Simulation summary

Zr2TiSe3Te3 in P3m1 by HSE06+D3(BJ) → DOS within ~0.2 eV of E_F 0.155 states/eV per atom
Mn₆S₄SeTe in No. 8 by r²SCAN (remark: not the ground state) → V/N 24 Å3/atom
CaMg2CdSe4 in Fmmm by PBEsol (remark: doubtful: it relaxed to a cell whose proportions differ from the given one's by over 8%) → formation energy -1.2 eV/atom
CdSSnTe in No. 123 by PET-MAD-S 1.6 (machine-learned potential) → Hill-averaged shear modulus G_H 26.92 GPa, VRH-averaged elastic modulus E 69.10 GPa, C11 75.00 GPa, C12 44.56 GPa, C13 27.67 GPa, C33 135.4 GPa
InNV₃ in No. 63 by r²SCAN → V/N 13 Å3/atom
Al₁₀TiW in No. 149, (0001) biaxial strain, ε_∥ = +1.5%, ε_⊥ = 0 by r²SCAN → DOS within ~0.4 eV of E_F 0.385 states/eV per atom, spin polarization near E_F -20.71 %
ordered Cd₀.₅Hg₀.₅S₀.₅Se₀.₅ in No. 25 by SevenNet-l3i5 (machine-learned potential) → V/N 29 Å3/atom
Eu2PBr in R-3m, +1% uniaxial strain along [11-20] by SevenNet-0 (machine-learned potential) → V/N 30 Å3/atom; vs experimental value: unstrained Eu2PBr (R-3m): volume = 30.39 Å³/atom (diffraction)
wolframite-type MgO₄W in No. 13, uniaxial strain ∥ [100]: -0.75% by PBEsol → low-frequency dielectric constant 14; vs experimental value: unstrained MgO4W (P2/c): static permittivity = 18 (298 K, eps11 component, 5-500 kHz)
ScZr2As in Cmcm by PBEsol → V/N 20 Å3/atom
C₂N₂S in No. 61 by LDA → electron effective mass 1.63 m0
VSi4C4Sn in Cm, on the lattice of PbSi4C4Sn by PBEsol → mean NN distance 1.969 Å, ⟨d_NN⟩ (V site, 4-fold coordination) 2.353 Å
C₂₈H₃₂ZnO₉ in No. 5 by GW (G0W0@r²SCAN) → computed lowest direct bandgap 5.045 eV
GaAlBP3 in Cm by HSE06 → computed band gap 1.5 eV
AsITe in No. 156 by HSE06+D3 → unit cell dimension a 4.021 Å, c-axis lattice parameter 6.721 Å, theoretical density 5.814 g/cm^3, mean NN distance 2.857 Å, smallest separation between any tellurium atom and another atom 2.776 Å
Cs2Zn2SbP in P-6m2 by r²SCAN → formation energy -0.5 eV/atom
Al₅CuIrTi in No. 156 by PBEsol+DMFT → maximum PM-phase persistent d-shell moment 0.213 Bohr magnetons, largest instantaneous d-shell moment m_inst 1.690 Bohr magnetons, effective mass enhancement 1.122
Al₃Ga₃N₅P in No. 25 by SevenNet-0 (machine-learned potential) → formation energy -0.8 eV/atom
AuIr₃Y₄ in No. 123, at p = 3 GPa by r²SCAN (remark: doubtful) → DOS within ~0.2 eV of E_F 0.373 states/eV per atom
AgPt₂ in No. 65 by PBEsol (remark: doubtful: it relaxed to a cell whose proportions differ from the given one's by over 8%) → formation energy 0.1 eV/atom
CuGeLa in No. 187, with the lattice vectors of UCuGe by r²SCAN → computed band gap 0.0 eV
ordered Ba₀.₅Sr₀.₅HfO₃ in No. 160 by PBEsol → electron effective mass 0.47 m0
Mn2Sn in P-62m by PBEsol → DOS within ~0.2 eV of E_F 0.885 states/eV per atom, spin polarization near E_F -56.23 %, maximum spin magnetic moment on a single atom 3.152 Bohr magnetons
Mg₃S₄SeSn₂ in No. 160 by PBEsol → formation energy -0.9 eV/atom
F₆PtSr in No. 225 by PBEsol (remark: doubtful) → electron effective mass 1.50 m0
Al₄CoY in No. 63 by r²SCAN (remark: doubtful: it includes the strain energy of another functional's geometry) → formation energy -0.5 eV/atom
C₁₀H₆Tl₂F₄N₄ in No. 12 by HSE06+D3(BJ) (remark: without LO-TO splitting) → top zone-centre optical mode 3367 cm^-1
AgAu₂FrK₂P₂ in No. 12 by PBEsol → incompressibility 27 GPa
Hf₆Zn₇ in No. 166 by TASK → DOS within ~0.4 eV of E_F 0.713 states/eV per atom
Co₃Cu in No. 187, -1.6% (0001) biaxial strain by PBEsol → V/N 10 Å3/atom
AlLa₄O₁₂Y₃ in No. 2 by G0W0+BSE (remark: doubtful) → binding energy of the lowest Q = 0 exciton 0.673 eV, excitation energy of the lowest-lying bright excitonic state 6.120 eV, index of refraction n at a wavelength of 589 nm accounting for electron-hole attraction 2.036
O₃PbTi in No. 11 by AM05 → computed band gap 3.1 eV